formula; space group; system; lab value; theory; remark; computed energy band gap [eV]
SrCaAgBi; F-43m; on the lattice of SrCaAgSb; -; B3PW91; doubtful; 0.52
high-temperature hexagonal BaAl₂O₄; -; +3% uniaxial strain along [0001], other dimensions held; unstrained BaAl2O4 (P63): band gap 5.8 eV (approximate); DFT-HSE06; -; 5.56
CdHg₂Zn₂Se₅; I-4m2; -2% biaxial strain in the (001) plane; -; CAM-B3LYP; -; 3.22
Sr₂CaI₆; P-62m; -; -; r2SCANh; -; 3.92
CuO; Pnma; -; -; r2SCAN+D3(BJ)+SOC; -; 0.00
As₂Se₃; R-3m; +3.6% biaxial strain in the (0001) plane; unstrained As2Se3 (amorphous): optical gap 1.73 eV (300 K, bulk glass); HSE06+D3; -; 0.51
Mg₃Mn₃Se₄Te₂; P3m1; -; -; DFT-HSE06; not the ground state; 1.44
CaNbO₃; I4/mcm; -; -; HISS; -; 0.00
Ba₂Ag₂S₂Se; C2/m; -; -; DFT-PBEsol; -; 1.02
La₆InPb₃; Pmm2; -; -; HISS; doubtful: it relaxed to a cell whose proportions differ from the given one's by over 8%; 0.00
Si₂CGe; P6₃mc; -2.25% biaxial strain in the (0001) plane; -; LDA+SOC; -; 0.00
Cs₄Mg₂Pb₂As₃P; Fmm2; on the lattice of Cs4Mg2Cd2As3P; -; OFR2; -; 0.00
K2PdH2; I4/mmm; -; -; optB86b-vdW; -; 0.94
Rb2NaInF6; Fm-3m; -; -; DFT-HSE06; -; 7.69
HfNbSi₄C₆; Cm; -; -; DFT-HSE06; -; 0.00
KNaCa2I2Br4; Amm2; -; -; DFT-r2SCAN; -; 4.15
BaNiO₂; Cmcm; -; -; TASK; -; 0.94
CaSb₂; P2₁/m; -; band gap 0 eV (a metal, no gap); DFT-r2SCAN; -; 0.00
zircon-type LuPO₄; -; +3% uniaxial strain along [001], other dimensions held; unstrained LuPO4 (I41/amd): band gap 8.27 eV (approximate value); DFT-HSE06; -; 7.69
TeO₂; Fdd2; at 15 GPa; TeO2 (amorphous) at ambient pressure: optical gap 3.79 eV (bulk glass); LDA (VWN); -; 3.06
VTa2N3; R32; -; -; DFT-PBEsol; -; 0.00
AuCuF₆; R-3; +3% shear strain between [0001] and [11-20]; -; r2SCAN+SOC; doubtful: the gap is so narrow that the bands may be crossed or inverted; 0.10
LaPd3Au2; P6/mmm; -; -; DFT (LDA); -; 0.00
LiZrSe₂; P-3m1; +1.5% uniaxial strain along [0001]; -; HSEsol; -; 0.00
Mg₂Ge₄Te₃Se₃; Cm; -; -; WC; -; 0.54
TlSbF₆; R-3; -; -; DFT-PBEsol; doubtful: two programs disagree under PBEsol; 4.31
InGaAlVAs₄; Pm; +2.4% uniaxial strain along [100]; -; r2SCAN0; -; 2.01
AuGa; P6₃/mmc; on the lattice of AuSn; unstrained AuGa (Pnma): band gap 0 eV (a metal, no gap); DFT-HSE06; -; 0.00
Sc₃CoAl₃Sn₂; P-62m; -; -; r2SCAN+rVV10; -; 0.00
AgIn₃Sb₂Te₂; P-4m2; +1% biaxial strain in the (001) plane; -; HISS+SOC; -; 0.50
GaAlSe₃; Cc; on the lattice of GaAlS3; -; DFT-r2SCAN; -; 1.77
W₂S₃Se; Imm2; -; -; mBEEF; -; 0.00